{"compound": "PtNi2Ge4", "space_group": "R-3m", "method": "PET-OMat-S (machine-learned potential)", "volume per atom [Å^3/atom]": 15.7}
{"compound": "WMo2Si6", "space_group": "Fmmm", "method": "PBEsol", "volume per atom [Å^3/atom]": 13.3}
{"compound": "CsKSr2STe2", "space_group": "Cm", "method": "r²SCAN", "volume per atom [Å^3/atom]": 40.5}
{"compound": "Y2OS2", "space_group": "P2_1/c", "method": "HSE06", "volume per atom [Å^3/atom]": 19.2, "experimental value": "volume = 19.20 Å³/atom (293 K, diffraction)"}
{"compound": "La3CoGa3Sn2", "space_group": "P-62m", "method": "r²SCAN", "volume per atom [Å^3/atom]": 24.3}
{"compound": "NaAgZnCdIn2S6", "space_group": "Pm", "method": "PBEsol", "volume per atom [Å^3/atom]": 24.0}
{"compound": "CaPt4Ge2", "space_group": "P42/mnm", "method": "MACE-MPA-0 (machine-learned potential)", "volume per atom [Å^3/atom]": 17.6}
{"compound": "L21 HoAu2In", "method": "MACE-MPA-0 (machine-learned potential)", "volume per atom [Å^3/atom]": 21.3, "experimental value": "volume = 20.27 Å³/atom (diffraction)"}
{"compound": "Fe2Au4Pd3", "space_group": "C2/m", "method": "PET-OMat-S (machine-learned potential)", "volume per atom [Å^3/atom]": 15.9}
{"compound": "MgTiZn2", "space_group": "Fm-3m", "method": "PET-MAD-S 1.6 (machine-learned potential)", "volume per atom [Å^3/atom]": 15.9}
{"compound": "Cu4SnGeTe6", "space_group": "Cm", "method": "PBEsol", "volume per atom [Å^3/atom]": 27.0}
{"compound": "Zr4SeS7", "space_group": "R3m", "method": "r²SCAN", "volume per atom [Å^3/atom]": 24.2}